Calculated properties

gold trichloride [P2_1/c] | rev-vdW-DF2 | formation energy -0.4 eV/atom; vs lab value: formation enthalpy -118 kJ/mol, or -0.306 eV/atom (monoclinic, 298.15 K)
vanadyl molybdate [P4/n] | r2SCAN+D4 | formation energy -2.4 eV/atom
Cs2Sb [Pnma] | r2SCAN+D4 | formation energy -0.6 eV/atom
Pd3Si [Pnma] | r2SCAN+D3 | formation energy -0.6 eV/atom; vs lab value: formation enthalpy -253 kJ/mol (298 K)
FePS3 [C2/m] | RPBE | formation energy -0.2 eV/atom
chalcopyrite silver indium diselenide | vdW-DF3-opt2 | formation energy -0.4 eV/atom; vs lab value: formation enthalpy -241.8 kJ/mol, or -0.6265 eV/atom
cubic perovskite potassium magnesium trifluoride | BEEF-vdW | formation energy -3.4 eV/atom
orthorhombic copper cadmium germanium sulfide | optB88-vdW | formation energy -0.5 eV/atom
K3CdB5O10 [P2_1/c] | MS2 | formation energy -2.3 eV/atom
cubic lithium sulphide | HSEsol | formation energy -1.5 eV/atom; vs lab value: formation enthalpy -106.7 kcal/mol (298 K)
kagome Fe3Sn2 [R-3m] | AM05 | formation energy 0.0 eV/atom
lithium iodide [Fm-3m] | SCAN | formation energy -1.3 eV/atom; vs lab value: formation enthalpy -270.41 kJ/mol (298.15 K)
spinel Mn ferrite | PET-OMATPES (a learned potential that was trained on r2SCAN), at its own relaxed structure and not DFT's | formation energy -1.7 eV/atom; vs lab value: formation enthalpy -292.8 kcal/mol (spinel, 298 K, galvanic cell EMF)
La5Ge3 [P6_3/mcm] | DFT (r2SCAN) | formation energy -0.8 eV/atom
marcasite-type chromium diantimonide | DFT (r2SCAN) | formation energy -0.1 eV/atom
Sc5Si3 [P6_3/mcm] | PET-MAD (a learned potential that was trained on r2SCAN), at its own relaxed structure and not DFT's | formation energy -0.8 eV/atom; vs lab value: formation enthalpy -719.1 kJ/mol (solute-solvent drop calorimetry at 1473 K)